Compound & Space group & Case & Functional & Remark & Result & experimental value \\
\hline
rhombohedral perovskite CsGeBr₃ & - & - & r²SCAN+rVV10 & - & average volume per atom 34.9 Å3/atom & - \\
Co₅Mg₂SiB₂ & P4/mbm & - & r²SCAN, at 300 K with vibrations & - & r2SCAN volume at 300 K including vibrational effects 10.28 Å3/atom & - \\
KGeP & R3m & - & r²SCAN+rVV10 & - & theoretical density 3.18 g/cm^3; decomposition energy ΔEd (compound minus competing phases) 27 meV per atom; crystal binding energy relative to isolated atoms 3.23 eV per atom & - \\
MgTeO4 & I41md & - & DFT (r2SCAN) & - & total magnetic moment per atom 0.00 μB/atom & - \\
LiGe₂As₃ & Imm2 & temperature: 300, grain: 50 & Boltzmann equation in PET-MAD, on a structure that the potential relaxed and DFT didn't & - & mean lattice thermal conductivity κL at 300 K (BTE, machine learning potential) 14.54 W m-1 K-1; κL along the highest-κL direction (BTE, MLIP, 300 K) 18.81 W m-1 K-1; phonon thermal conductivity κph in the direction where it is lowest, from the Boltzmann equation with an ML potential at 300 K 12.09 W m-1 K-1; max-to-min anisotropy ratio of the phonon thermal conductivity at 300 K from BTE calculations with a machine-learned force field 1.56; directionally averaged lattice thermal conductivity κL of the isotopically pure crystal at 300 K from the phonon BTE with an ML potential 14.90 W m-1 K-1; mean ratio of phonon linewidth to phonon frequency at 300 K from the Boltzmann equation with MLIP force constants 0.9 % & - \\
cuprite (Cu₂O) & - & - & optB86b-vdW & - & average volume per atom 13.0 Å3/atom & volume = 12.96 Å³/atom (diffraction) \\
BeLa₂Si₃ & P6̄m2 & - & DFT (r2SCAN) & - & enthalpy of formation -0.69 eV per atom & - \\
LuLaSe₃ & Pnma & - & DFT (r2SCAN) & - & total magnetic moment per atom 0.00 μB/atom & - \\
CrCoBa₂O₆ & Fm3̄m & - & r²SCAN+U & - & total magnetic moment per atom 0.00 μB/atom & - \\
BiLiNa & Cmcm & - & the learned potential PET-MAD, at its own relaxed structure and not DFT's & - & equilibrium volume predicted by a machine-learned interatomic potential 25.44 Å3/atom; MLIP formation energy (MLIP-relaxed structures) -0.461 eV per atom; ML-potential decomposition energy (negative if stable, all structures relaxed with the same potential) 81 meV per atom & - \\
MoTeSe & P-6m2 & - & vdW-DF-cx & - & theoretical density 7.53 g/cm^3; decomposition energy ΔEd (compound minus competing phases) 27 meV per atom & - \\
NbCu₃Se₃S & R3m & - & DFT (r2SCAN) & - & average volume per atom 22.2 Å3/atom & - \\
Rh₂MgGe & Fm3̄m & - & DFT (r2SCAN) & - & room-temperature resistivity 9.6 uOhm cm & - \\
AlGaNi & F4̄3m & - & DFT (r2SCAN) & - & average volume per atom 14.8 Å3/atom & - \\
AlIr₂Ce & R3̄m & - & DFT (r2SCAN) & the magnetic order is undecided & total magnetic moment per atom 0.13 μB/atom & - \\
HfLi₄Te₂I₄ & P2/m & - & hybrid DFT (HSE06) & - & calculated E_gap 1.50 eV & - \\
ZrRuBi & F-43m & - & linear response in PBEsol & - & electron-phonon coupling constant 0.77 & - \\
Y₃ONSe₂ & C2/m & - & DFT (r2SCAN) & - & average volume per atom 20.8 Å3/atom & - \\
Al₂RhLi & Fm3̄m & wavelength: 633, thickness: 10 & PBEsol, from the optical spectrum & - & ħω_p (Drude) 7.18 eV & - \\
Co₂LuLiB₈ & Amm2 & - & PBEsol, Reuss's bound at 300 K & - & PBEsol Reuss bulk modulus KR at 300 K 201 GPa & - \\
MgKP & P4/nmm & - & r²SCAN+rVV10 & - & total magnetic moment per atom 0.00 μB/atom & - \\
CuCo3O4 & C2/m & - & r²SCAN+U & - & enthalpy of formation -1.11 eV per atom & - \\
GeSe & Cmcm & gap: own, wavelength: 589, thickness: 500 & r²SCAN+rVV10 (with PBE's spin-orbit coupling added) & - & calculated difference between the minimum direct and fundamental band gaps including spin–orbit coupling 0.37 eV & - \\
hexagonal K₃Sb & - & - & r²SCAN+rVV10 & - & total magnetic moment per atom 0.00 μB/atom & - \\